r2SCAN+rVV10+SOC run on C2LaRh in P4_1, neutral La monovacancy, 32-atom cell, chemical potentials of the pure elements (remark: doubtful: it includes the strain energy of another functional's geometry) finished: defect formation enthalpy ΔH_f = 5.87 eV
hybrid DFT (HSE06) run on Y2Sc5GaN8 in C222, neutral N interstitial, 32-atom cell finished: theoretical gap between the highest occupied and lowest unoccupied levels = 1.044 eV, total magnetization of the cell = 1 μ_B, maximum site-projected spin moment = 0.300 μ_B
HSEsol run on Mo6Nb2W in C2/m finished: theoretical band gap = 0.00 eV
hybrid DFT (HSE06) run on Nb2ZrVB3 in Cm finished: B_0 = 182 GPa
hybrid DFT (HSE06) run on Al4InN5 in I-4 finished: theoretical largest spacing between adjacent energy levels near the Fermi level = 4.158 eV, theoretical gap between the highest occupied and lowest unoccupied levels = 4.158 eV; vs observed: Al0.8In0.2N (alloy, P63mc): band gap 4.24 eV (film, along c, 300 K, spectroscopic ellipsometry)
HSEsol run on CrV4 in R-3m, (10-11) surface, t_film = 6.9 Å finished: theoretical band gap = 0.00 eV
hybrid DFT (HSE06) run on RuPdAs in F-43m, neutral Pd vacancy, 48-atom cell, from the pure elements (remark: doubtful: it includes the strain energy of another functional's geometry) finished: defect formation enthalpy ΔH_f = 1.63 eV
DFT (r2SCAN) run on AuBa2Se in Cmcm finished: formation energy from the elements = -1.54 eV atom⁻¹
DFT-LDA run on CuHfSi2 in P4/nmm, (100) surface, t_film = 3.7 Å finished: work function = 4.27 eV
hybrid DFT (HSE06) run on CaIrGa6 in P4/mmm (remark: doubtful: it includes the strain energy of another functional's geometry) finished: formation energy from the elements = -0.45 eV atom⁻¹
WC run on Ti4MoNi in P4/mmm, (110) surface, 6.6 Å film finished: theoretical band gap = 0.00 eV
rVV10 run on AgO3Se in P2_1/m, two-dimensional crystal, 2-layer finished: N(E) within ~0.2 eV of E_F = 0.667 states/eV per atom
DFT (PBEsol) run on sillimanite (Al2O5Si), Bi-on-Si substitution, 1 out of 4 finished: total magnetization of the cell = 1 μ_B, maximum site-projected spin moment = 0.331 μ_B
PET-MAD-S 1.6 (machine-learned potential) run on h-RuScSi, Bi-on-Si substitution (9-fold site), 1 out of 9 finished: ΔE_sub = 1.69 eV
r2SCAN+D3(BJ) run on 1T-hafnium disulfide in P-3m1, Rh-on-Hf substitution, 1 out of 9 finished: length of lattice vector a = 3.598 angstrom, unit cell dimension c = 5.765 angstrom, average of the 6 shortest interatomic distances from the doping site = 2.440 angstrom, ΔV/V (per-atom volumes) = -3.662 %
DFT (r2SCAN) run on O6PtRa2Sc in Fm-3m, neutral O interstitial, calculated in a cell of 40 atoms finished: maximum host-atom displacement = 0.352 angstrom